Calculated properties

Q: What does r2SCAN+rVV10 give for trigonal EuZn2Sb2 (space group P-3m1, trigonal)?
A: The shear modulus is 20 GPa and the Young's modulus is 54 GPa.

Q: What does r2SCAN give for hexagonal NiNb3Se6 (space group P6322, hexagonal)?
A: The formation energy from the elements is -0.93 eV/atom.

Q: What does r2SCAN, quasi-harmonic to first order give for corundum-type Mg4Ta2O9 (space group P-3c1, trigonal)?
A: The r²SCAN orientation-averaged coefficient of linear thermal expansion at 300 K is 8.1 ppm/°C, the average linear thermal expansion coefficient from 300 to 1000 K calculated with r2SCAN is 9.8 ppm/°C, the average Grüneisen parameter at 300 K (r2SCAN) is 1.35 and the thermal pressure coefficient αK_T at 300 K calculated with r²SCAN is 3.82 MPa/K.

Q: What does r2SCAN give for hexagonal HfBeSi (space group P63/mmc, hexagonal)?
A: The net magnetic moment μ is 0.00 μB/atom.

Q: What does r2SCAN give for cubic Mg6Ni16Si7 (space group Fm-3m, cubic)?
A: The average formation energy E_f for a vacancy set is 1.40 eV.

Q: What does r2SCAN+rVV10 give for rhombohedral Fe3CoGa (space group R-3m, rhombohedral)?
A: The density is 8.42 g/cm³, the energy above the convex hull of competing phases is 57 meV atom⁻¹, the cohesive energy Ec is 4.68 eV/atom and the DOS at the Fermi level is 0.65 per eV per atom.

Q: What does the study of a defect in DD-RSH-CAM (with r2SCAN+rVV10's lattice and size correction) give for Ag_Hg in monoclinic Ag2HgGeTeS3 (space group Cm, monoclinic)?
A: The acceptor charge transition level (CTL) of the defect above EV in DD-RSH-CAM is 0.15 eV and the DD-RSH-CAM energy separation between the deepest defect level and the nearer of the VBM and CBM is 0.15 eV.

Task: estimate the r2SCAN result for trigonal Sc15CrC8 (space group P3m1, trigonal).
Answer: net magnetic moment μ 0.16 μB/atom

Task: estimate the PBEsol result for a (210) slab of rhodarsenide (Rh2As).
Answer: WF 4.88 eV

Q: What does r2SCAN give for cubic RhAsSe (space group P213, cubic)?
A: The r2SCAN electronic dielectric constant is 18.76.

Task: estimate the r2SCAN result for orthorhombic Ca3PdBi2 (space group Pnma, orthorhombic).
Answer: E_surf for the lowest-energy termination of the most easily formed face 0.56 J m-2

Task: estimate the PBEsol result for the (001) surface of In2AsSe (space group P4/mmm).
Answer: γ_surf 0.38 J m-2

Task: estimate the r2SCAN result for AuCu3-type NdPt3.
Answer: volume 18.2 Å³/atom
When it is measured, the volume is 16.72 Å³/atom (diffraction).

Q: What does r2SCAN give for the orthorhombic Fe5Pt6Ge (100) surface (space group Immm, orthorhombic)?
A: The γ_surf is 1.98 J m-2.

Task: estimate the r2SCAN result for tetragonal Sc2Mo (space group P4/nmm, tetragonal).
Answer: K0 81 GPa

Q: What does r2SCAN give for triclinic Cu16Zn7Sn8VS32 (space group P1, triclinic) (remark: the magnetic order is undecided)?
A: The net magnetic moment μ is 0.05 μB/atom.